Simulation summary

According to SevenNet-l3i5+D3(BJ) (machine-learned potential), CaHBr (P4/nmm) has a mean atomic volume of 19.2 Å³ per atom. As measured, CaHBr (P4/nmm) has a volume of 19.62 Å³/atom (diffraction).
According to LAK, C3GeSi4 (Amm2, no. 38) (+1.6% uniaxial strain along [010]) has a mean density of states in a window of roughly ±0.2 eV centred on E_F of 0.091 states/eV per atom.
According to MACE-MPA-0 (machine-learned potential), chromium(III) tantalate (CrTaO4) (Cmmm, no. 65) (-3% biaxial strain in the (001) plane, other dimensions held) (remark: without LO-TO splitting) has a highest-frequency Γ mode without LO–TO splitting of 882 cm^-1.
According to DFT (LDA), rock-salt boron nitride has a polycrystalline shear modulus in the Voigt-Reuss-Hill approximation of 358.5 GPa, a Hill Young's modulus E_H of 835.5 GPa, a ΔE relative to P-6m2 of 1644 meV atom⁻¹ and a Poisson's ratio ν_H in the Hill approximation of 0.165. Measurements on BN (cubic, F-43m) find a shear modulus of 409 GPa and a Poisson's ratio of 0.121 (298 K, isotropic aggregate average from single-crystal elastic constants). Measurements on BN (hexagonal, P63/mmc) find a Young's modulus of 35 GPa (ceramic, hot-pressed, perpendicular to pressing direction).
According to DFT (PBEsol), AgLiS2 (Pnnm, no. 58) (+0.75% uniaxial strain along [001]) has a mean atomic volume of 18.0 Å³ per atom.
At the SevenNet-l3i5 (machine-learned potential) level, FePd (P63/mmc) (+2% biaxial strain in the (0001) plane) shows an energy relative to the unstrained structure of 6.984 meV atom⁻¹ and an average in-plane stress (tensile positive) of 3.826 GPa.
At the MACE-MPA-0 (machine-learned potential) level, GeSi3O8 (P312) (P312 order with 50% unlike pairs) shows a ΔE_f of -2.67 eV/atom.
At the PBE+U level, RbKNiO2 (C2/c) shows a ΔE_f of -1.23 eV/atom.
At the DFT (PBEsol) level, CNNbTa (Pm, no. 6) (-1.5% uniaxial strain along [100]) shows a mean density of states in a window of roughly ±0.2 eV centred on E_F of 0.598 states/eV per atom, an energy relative to the unstrained structure of 1.500 meV atom⁻¹ and a uniaxial stress σ (positive in tension) of -2.218 GPa.
At the WC level, Ge2S2Sc2Te3 (Cm, no. 8) (at 6 GPa) (remark: doubtful: the gap is so narrow that the bands may be inverted) shows a harmonic average of the effective mass of holes over crystal directions of 0.379 m0.
According to DFT (PBEsol), WTaIr2Co4 (Amm2) has a mean atomic volume of 12.6 Å³ per atom.
According to DFT (PBE), CuFeMg2Sb2 (Pnma, no. 62) has an a-axis lattice constant of 14.59 Å, a lattice constant b of 4.285 Å and a c-axis lattice parameter of 7.506 Å.
At the DFT (LDA) level, HfGeSi2Se8 (P3m1) shows a mean atomic volume of 48.5 Å³ per atom.
At the DFT (PBEsol) level, CCrTi (R3m, no. 160) shows a ΔE_f of -0.41 eV/atom.
At the DFT (r2SCAN) level, L12 FeNi3 shows a total magnetic moment per atom of 1.31 μ_B/atom. When it is measured, the saturation moment per atom is 1.183 μB (magnetic induction).
According to DFT (PBE), polar orthorhombic hafnium(IV) oxide (Pca2_1, no. 29) (-1.5% biaxial strain in the (001) plane) has a mean atomic volume of 11.0 Å³ per atom. Experimentally, unstrained HfO2 (P21/c) has a volume of 11.53 Å³/atom (diffraction).